According to GGA-PBEsol, nickel monosilicide (space group F-43m) (under 12 GPa pressure) has an average volume per atom of 15.0 Å^3/atom. When NiSi (Pnma) at ambient pressure is measured, the volume is 12.15 Å³/atom (diffraction). At the MACE-MPA-0 (machine-learned potential) level, Hg4ZnSe5 (space group R3m) (+1% uniaxial strain along [0001]) shows an average volume per atom of 29.6 Å^3/atom.